DFT results

We ran RPBE on a two-dimensional crystal of Ca$_{2}$CuO$_{2}$Br$_{2}$ in I4/mmm, #139 (number of layers: 1) (remark: doubtful: it includes the strain energy of another functional's geometry) and found that its formation energy per atom is -1.79 eV atom⁻¹.
When Al$_{4}$AsSb$_{3}$ in Cm, #8 is calculated with LDA (remark: doubtful: it includes the strain energy of another functional's geometry), the formation energy per atom is -0.25 eV atom⁻¹.
We ran GGA-PBEsol on Hg$_{2}$Zn$_{3}$S$_{4}$Se in R3m, #160 and found that its formation energy per atom is -0.51 eV atom⁻¹.
When GeS2 in Fdd2 is calculated with PBEsol+D3(BJ) (remark: doubtful: it includes the strain energy of another functional's geometry), the formation energy per atom is -0.41 eV atom⁻¹. As measured, GeS2 (P21/c) has a formation enthalpy of -125 kJ/mol (at 298 K, by fluorine bomb calorimetry).
When Sn2Ge3Si3 in Cm is calculated with GGA-PBEsol, the formation energy per atom is 0.09 eV atom⁻¹.
We ran MACE-MPA-0 (machine-learned potential) on SbTaO$_{4}$ in Pc, #7 and found that its formation energy per atom is -2.34 eV atom⁻¹.
We ran GGA-PBEsol on SnGeSeTe in P4mm, #99 and found that its formation energy per atom is -0.25 eV atom⁻¹.
We ran GGA-PBEsol on eta-Ta2N3 in Pnma and found that its formation energy per atom is -1.25 eV atom⁻¹.
When Sn2Si3CGe4 in Cm is calculated with RPBE (remark: doubtful: it includes the strain energy of another functional's geometry), the formation energy per atom is 0.27 eV atom⁻¹.
We ran PBE+D3(BJ) on InGaPAs in Cm, #8 (remark: doubtful: it includes the strain energy of another functional's geometry) and found that its formation energy per atom is -0.24 eV atom⁻¹.
When Al1 Au1 Ni2 Sb2 in R3m, rhombohedral is calculated with GGA-PBEsol, the formation energy per atom is -0.26 eV atom⁻¹.
We ran MACE-MPA-0 (machine-learned potential) on NbNi$_{3}$ in Pmmn, #59 and found that its formation energy per atom is -0.30 eV atom⁻¹. In the lab, it shows a formation enthalpy of -130 kJ/mol (give or take 0.049, by calorimetry).
We ran GGA-PBE on Al$_{3}$SbP$_{2}$ in Cc, #9 and found that its formation energy per atom is -0.44 eV atom⁻¹.
When ZrTiSi$_{4}$ in Amm2, #38 is calculated with LDA (remark: doubtful: it includes the strain energy of another functional's geometry), the formation energy per atom is -0.68 eV atom⁻¹.
When chalcopyrite cadmium tin diarsenide is calculated with r²SCAN, the formation energy per atom is -0.21 eV atom⁻¹. In the lab, CdSnAs2 (I-42d) shows a formation enthalpy of -60.7 kJ/mol, or -0.157 eV/atom.
We ran LDA on a two-dimensional crystal of molybdic anhydride-II (number of layers: 1) and found that its formation energy per atom is -2.20 eV atom⁻¹.
When PbGeCSi in P3m1, #156 is calculated with LDA (remark: doubtful: it includes the strain energy of another functional's geometry), the formation energy per atom is 0.63 eV atom⁻¹.
When AlIn$_{5}$P$_{3}$As$_{3}$ in Cm, #8 is calculated with r²SCAN, the formation energy per atom is -0.41 eV atom⁻¹.
When KHgAs in P63/mmc is calculated with PET-MAD-S 1.6 (machine-learned potential), the formation energy per atom is -0.46 eV atom⁻¹.
We ran r²SCAN on Pd$_{6}$SiGe$_{2}$ in P$\bar{6}$, #174 (remark: doubtful: it includes the strain energy of another functional's geometry) and found that its formation energy per atom is -0.57 eV atom⁻¹.
When Ga$_{2}$SeS in P$\bar{3}$m1, #164 is calculated with PBE+D3(BJ), the formation energy per atom is -0.63 eV atom⁻¹.
We ran PET-OMat-S (machine-learned potential) on GeCSi$_{10}$ in Cm, #8 and found that its formation energy per atom is 0.13 eV atom⁻¹.
When SnSi$_{2}$C$_{3}$ in Imm2, #44 is calculated with rSCAN (remark: doubtful: it includes the strain energy of another functional's geometry), the formation energy per atom is 0.06 eV atom⁻¹.
When ZrSiC2 in P3m1 is calculated with MACE-MPA-0 (machine-learned potential), the formation energy per atom is 0.02 eV atom⁻¹.